At the r²SCAN level, RhIrO4 (space group I4_1md, tetragonal) shows a volume of 10.5 Å³ per atom. According to r2SCAN+rVV10, Cs2LiLuBr6 (space group Fm-3m, cubic) has a volume of 32.2 Å³ per atom. According to derived from a calculation of effective masses (r2SCAN on HSE06+D3's structure, without spin-orbit coupling), MgSnSb2Br4 (space group P3m1, trigonal) has a mean hole mass within the layers in r2SCAN of 0.30 mₑ. At the PBEsol with the coupling to phonons level, Ru2HfAl (space group Fm-3m) shows a Sommerfeld coefficient γ of 11.84 mJ/(mol K²). According to r²SCAN, InBF4 (space group R3m, rhombohedral) has a magnetic moment of 0.00 μB per atom. At the r2SCAN, from the Fermi surface level, Fe3AuN (space group Pm-3m, cubic) shows a mean plasma frequency of 3.32 eV. At the HSE06 level, Zn3Se2Br2 (space group P-4m2) shows a calculated band gap of 3.15 eV. At the r²SCAN level, PdSn4 (space group Ccce) shows a volume of 24.1 Å³ per atom. Experimentally, PdSn4 (Ccce) has a volume of 23.55 Å³/atom (diffraction).